- trigonal Al4SSeTe2 (P3m1): PBE+D3(BJ) bulk modulus 29 GPa
- RbAu (Pm-3m): HSE06 calculated smallest direct gap 1.954 eV
- monoclinic Ga2N5Sc3 (C2/m): GGA-PBEsol formation energy -1.3 eV per atom
- cubic SrHfO3 (Pm-3m): WC lowest optical phonon at the zone centre (negative if imaginary) 18.26 cm⁻¹
- orthorhombic Li2O3Pb (Cmc2_1), on the lattice of Li2GeO3: HSE06@PBE calculated band gap 2.4 eV
- hexagonal InTe (P-6m2): LDA volume 34 Å³ per atom; vs observed: InTe (Fm-3m): volume = 29.22 Å³/atom (diffraction)
- orthorhombic BaGa4Sr (Pmmm), on the lattice of BaCaGa4: GGA-PBEsol density of states within about 0.2 eV of the Fermi level 0.520 states/eV per atom
- trigonal Cd4Hg2Se5Te (P3m1): LDA (remark: doubtful: it includes the strain energy of another functional's geometry) formation energy -0.3 eV per atom
- CsCl-type AlRu: GGA-PBEsol volume 13 Å³ per atom; vs observed: volume = 13.39 Å³/atom (diffraction)
- 3R-MoSe2 (R3m), -0.5% biaxial strain in the (0001) plane: GFN1-xTB (tight binding) (remark: doubtful: it relaxed to a cell whose proportions differ from the given one's by over 8%) volume 20 Å³ per atom
- Ti3VSi4 (Pm): GGA-PBE (remark: doubtful: it includes the strain energy of another functional's geometry) formation energy -0.7 eV per atom
- MnC2O6 (P21/c), +2.4% biaxial strain in the (001) plane: r2SCAN+D3(BJ) lattice constant a 4.820 Å, lattice constant c 7.576 Å, density 2.358 g/cm³, mean distance to the nearest neighbour 1.351 Å, shortest distance from O to its first shell of neighbours 1.267 Å, longest distance from O to its first shell of neighbours 1.299 Å
- Hf3Ti5N8 (P2/m), +2% biaxial strain in the (001) plane: GGA-PBEsol density of states within about 0.4 eV of the Fermi level 0.395 states/eV per atom, energy relative to the unstrained cell 12.38 meV/atom, mean in-plane stress, positive in tension 9.823 GPa
- rhombohedral AlGa4P5 (R3m): PET-OMat-S+D3(BJ) (machine-learned potential) elastic constant C44 44.36 GPa, Poisson's ratio (Hill average) 0.249, Vickers hardness (empirical estimate) 7.567 GPa, longitudinal speed of sound in a polycrystal 6.293 km/s, transverse speed of sound in a polycrystal 3.636 km/s, elastic Debye temperature 441.4 K
- cubic AgAuMg2 (Fm-3m), -3% biaxial strain in the (111) plane: LDA volume 16 Å³ per atom
- cubic AuGaH6Rb2 (Fm-3m): GGA-PBE (remark: doubtful: it includes the strain energy of another functional's geometry) formation energy 0.0 eV per atom
- tetragonal CrN (I4/mmm): MACE-MPA-0 (machine-learned potential) bulk modulus 146 GPa; vs observed: CrN (Pnma): bulk modulus = 262 GPa (powder, 295 K, synchrotron XRD in a diamond-anvil cell)
- open-framework Si (Si24): spline MEAM (force field) volume 21 Å³ per atom; vs observed: Si (Fd-3m): volume = 20.02 Å³/atom (diffraction)
- hexagonal Mn6Sn6Tb (P6/mmm): GGA-PBE formation energy -0.1 eV per atom
- monoclinic SSe3Sn4 (Pm): rev-vdW-DF2 mean distance from the Sn site to its 3 nearest neighbours 2.777 Å
- rhombohedral AlMo (R-3m): PET-MAD-S 1.6 (machine-learned potential) volume 15 Å³ per atom
- rhombohedral Cu3Pd3Sn2 (R-3m), on the lattice of Ni3Cu3Sn2: GGA-PBE calculated band gap 0.0 eV
- monoclinic Cd5HgTe6 (C2/m): GGA-PBE (remark: doubtful) density of states within about 0.4 eV of the Fermi level 0.212 states/eV per atom
- BiSbSe3, 2D slab: r²SCAN (remark: doubtful) electron affinity 5.0 eV
- Li2CaZrO4 (P-3m1): PBE+D3(BJ) formation energy -2.6 eV per atom
- orthorhombic K5RbS6 (Amm2), -4.5% biaxial strain in the (100) plane: PBE+D3 calculated smallest direct gap 1.543 eV
- monoclinic Al3Ga3In2N8 (Pm): GGA-PBE (remark: doubtful: it includes the strain energy of another functional's geometry) formation energy -0.6 eV per atom
- TaVO4 (Cmmm), on the lattice of TaNbO4: GGA-PBEsol density of states within about 0.2 eV of the Fermi level 0.488 states/eV per atom, spin polarisation near the Fermi level 81.39 %, largest spin moment on one atom 1.602 μB
- orthorhombic AgBrClIn (Amm2): rev-vdW-DF2 (remark: doubtful) lattice constant c 13.95 Å
- triclinic HgO14P4V2 (P-1), -3% biaxial strain in the (010) plane, other dimensions held: mBJ magnetic moment 0.2 μB per atom
- Al4N3Sb (P3m1), at 2 GPa: SevenNet-0 (machine-learned potential) volume 14 Å³ per atom
- monoclinic Bi3SbSeTe5 (Pm), -2.4% uniaxial strain along [100]: PBE0@PBE calculated band gap 1.0 eV